Calculated properties

Calculations on triclinic Mn₂Mo₃O₉F₄ (space group P1) with r2SCAN+U yield a volume of 13.7 Å^3/atom.
Calculations on orthorhombic Mn₂OSe (space group Pna2₁) with r2SCAN meta-GGA yield a volume of 17.6 Å^3/atom.
With r2SCAN meta-GGA, we obtain for cubic NaLuAg₆O₈ (space group Pm3̄) a density ρ of 7.59 g cm⁻³, a decomposition energy ΔEd (compound minus competing phases) of 36 meV per atom, a cohesive energy (E_coh) of 3.71 eV per atom and a density of states at the Fermi level of 0.39 per eV per atom.
With r2SCAN+rVV10, we obtain for o-lithium manganese(III) oxide a maximum magnetic moment on an individual atom of 3.15 Bohr magnetons, a saturation magnetic polarisation Js of 0.00 T and a magnetic energy difference ΔE = E_other − EFM (lowest-energy other order) of -138 meV per magnetic atom. Experimentally, it has an ordered moment of 3.69 μB (for Mn, at 11 K, by neutron diffraction, on a powder).
Calculations on cubic ThIrSb (space group F4̄3m) with r2SCAN meta-GGA yield a net spin moment of 0.00 μB per atom.
With r2SCAN meta-GGA, we obtain for tetragonal Tl₂CrBr₄ (space group P4/mmm) a formation energy per atom of -0.98 eV per atom.
Calculations on tetragonal CuSi₂BN₄ (space group I4̄2m) with r2SCAN meta-GGA yield a volume of 8.5 Å^3/atom.
With r2SCAN meta-GGA, we obtain for La3Mn4Sn4 (space group Immm) a density ρ of 6.76 g cm⁻³, a decomposition energy ΔEd (compound minus competing phases) of -12 meV per atom, a cohesive energy (E_coh) of 3.99 eV per atom and a density of states at the Fermi level of 0.49 per eV per atom.
With r2SCAN+U, we obtain for trigonal lithium hexafluoroferrate (Li₃FeF₆) (space group P3̄1c) a maximum magnetic moment on an individual atom of 4.07 Bohr magnetons, a saturation magnetic polarisation Js of 0.00 T and a magnetic energy difference ΔE = E_other − EFM (lowest-energy other order) of -0.7 meV per magnetic atom.
With r2SCAN+rVV10, we obtain for hexagonal LiSr₂Mg₂N₃ (space group P6₃/mmc) a volume of 14.2 Å^3/atom.
Calculations on monoclinic Li₂RuH₈ (space group Cm) with r2SCAN+rVV10 yield a density ρ of 2.34 g cm⁻³ and a cohesive energy (E_coh) of 2.83 eV per atom.
Calculations on trigonal LiMnGeF₇ (space group P3̄) with r2SCAN+rVV10 yield a volume of 11.0 Å^3/atom.
Calculations on tetragonal Rb₂CoO₂ (space group I4/mmm) with r2SCAN+rVV10 yield a density ρ of 3.89 g cm⁻³ and a cohesive energy (E_coh) of 3.79 eV per atom.
Calculations on tetragonal VIrPt₂ (space group P4/mmm) with r2SCAN meta-GGA yield a calculated energy band gap of 0.00 eV.
Calculations on monoclinic BaCrTiF₇ (space group Cc) with r2SCAN meta-GGA yield a maximum magnetic moment on an individual atom of 3.03 Bohr magnetons, a saturation magnetic polarisation Js of 0.00 T and a magnetic energy difference ΔE = E_other − EFM (lowest-energy other order) of 0.0 meV per magnetic atom.
Calculations on monoclinic magnesium metaborate (MgB₂O₄) (space group P2₁/c) with HSE06 hybrid DFT yield a calculated lowest direct bandgap of 6.85 eV.
Calculations on tetragonal AgNiF₃ (space group I4/mcm) with r2SCAN meta-GGA yield a volume of 12.0 Å^3/atom.
With r2SCAN meta-GGA, we obtain for orthorhombic Li₂MgSnS₄ (space group Pna2₁) a formation energy per atom of -1.22 eV per atom.
With r2SCAN+rVV10, we obtain for tetragonal K₄NaTe₃ (space group I4/m) a net spin moment of 0.00 μB per atom.
With r2SCAN+U, we obtain for tetragonal cobalt trifluoride (CoF₃) (space group I4₁/amd) a formation energy per atom of -2.10 eV per atom. As measured, CoF3 (R-3c) has a formation enthalpy of -790.78 kJ/mol.
Calculations on Pr4S5F2 (space group C2/m) with r2SCAN meta-GGA yield a volume of 22.4 Å^3/atom.
Calculations on Mn2V2O9 (space group C2/m) with r2SCAN meta-GGA yield a volume of 14.6 Å^3/atom.
With r2SCAN+rVV10, we obtain for monoclinic K₂SnGeF₆ (space group Pm) a volume of 18.2 Å^3/atom.
With DFT (PBEsol), we obtain for rhombohedral Li₃Sc₃Nb₂C₄ (space group R3̄m) a calculated energy band gap of 0.00 eV.
Calculations on cubic rubidium hexafluorophosphate (RbPF₆) (space group Pa3̄) with r2SCAN meta-GGA yield a density ρ of 3.26 g cm⁻³, a decomposition energy ΔEd (compound minus competing phases) of -213 meV per atom and a cohesive energy (E_coh) of 4.20 eV per atom.
Calculations on MnO (space group Pm-3m) with r2SCAN+U yield a net spin moment of 0.00 μB per atom.
With DFT (PBE), we obtain for orthorhombic NiAlB (space group Pnma) a net spin moment of 0.00 μB per atom.
With r2SCAN+U, we obtain for rhombohedral molybdenum trifluoride (MoF₃) (space group R32) a formation energy per atom of -2.69 eV per atom.
With r2SCAN+U, we obtain for rhombohedral GdFeF₆ (space group R3̄) a theoretical specific capacity for lithium insertion of 80 mAh/g and an average lithium insertion voltage of 3.12 V.
Calculations on HfTi2 (space group P6/mmm) with r2SCAN meta-GGA yield a net spin moment of 0.00 μB per atom.
Calculations on monoclinic CaCuO(PO₄) (space group C2/c) with r2SCAN meta-GGA yield a formation energy per atom of -2.18 eV per atom.
With r2SCAN+rVV10, we obtain for monoclinic (SCl₃)(ICl₄) (space group Cm) a volume of 31.2 Å^3/atom.